1. RhNiCu2 [C2/m, No. 12], (010) surface, slab thickness = 7.7 Å: DFT-r2SCAN calculated energy gap 0.0 eV
2. CrPt5 [P4/mmm, No. 123]: MS1 density of states within about 0.2 eV of the Fermi energy 1.155 states/eV per atom, spin polarisation near the Fermi level 8.58 %, highest spin moment of any atom 1.189 μ_B
3. Ba8AuIn2 [C2/m, No. 12], (001) surface, slab thickness = 15.1 Å: DFT-HSE06 (remark: doubtful: it includes the strain energy of another functional's geometry) E_surf 0.4 J/m2
4. cotunnite-type MnF2: r2SCAN+rVV10 (remark: not the ground state) atomic volume 11 Å3/atom [measured: MnF2 (P42/mnm): volume 13.11 Å³/atom (diffraction)]
5. BaSiN2 [I-42d, No. 122]: DFT-r2SCAN median ħω of optical transitions 7.404 eV
6. HfTaGe [I4/mmm, No. 139], (001) surface, slab thickness = 14.6 Å: DFT-r2SCAN E_surf 1.9 J/m2
7. Li7AuN2 [Cmmm]: DFT-r2SCAN cell parameter a 6.385 Å, b-axis lattice constant 10.41 Å, lattice parameter c 3.836 Å
8. TiCoNi6 [P4/mmm, No. 123]: DFT-PBEsol density of states within about 0.4 eV of the Fermi energy 1.122 states/eV per atom, spin polarisation near the Fermi level -56.31 %, highest spin moment of any atom 1.892 μ_B